Computed values

DFT (r2SCAN) run on Ni4Nb [Imma, no. 74] finished: atomic volume = 11.8 Å^3/atom
DFT (PBEsol) run on PtEuGe [P213, no. 198] finished: atomic volume = 22.5 Å^3/atom; vs experimental value: volume 23.43 Å³/atom (diffraction)
DFT (PBEsol) run on SrSiV2O8 [P-3, no. 147] finished: atomic volume = 13.3 Å^3/atom
PET-OMat-S (machine-learned potential) run on Al3Ir3Ta2 [P-4m2, no. 115] finished: atomic volume = 15.4 Å^3/atom
DFT (r2SCAN) run on diamond cubic tin finished: atomic volume = 35.4 Å^3/atom; vs experimental value: volume 34.19 Å³/atom (diffraction)
DFT (r2SCAN) run on Au5Pd4 [Immm, no. 71] finished: atomic volume = 16.3 Å^3/atom
rev-vdW-DF2 run on PtNbS4 [P2/m, no. 10] finished: atomic volume = 19.5 Å^3/atom
DFT-LDA run on Nb2RbCsN4 [F-43m, no. 216] finished: atomic volume = 20.8 Å^3/atom
PET-OMAD-S (machine-learned potential) run on MoW5 [P4/mmm, no. 123] finished: atomic volume = 15.6 Å^3/atom
DFT (r2SCAN) run on Ga4AuPtRh8Fe2 [I4/mmm, no. 139] (remark: doubtful: it relaxed to a cell whose proportions differ from the given one's by over 8%) finished: atomic volume = 14.0 Å^3/atom
DFT (PBEsol) run on Zn4Ag2Cu2Li [Immm, no. 71] finished: atomic volume = 13.7 Å^3/atom
SevenNet-l3i5 (machine-learned potential) run on SrZrSe3 [Pnma] finished: atomic volume = 26.6 Å^3/atom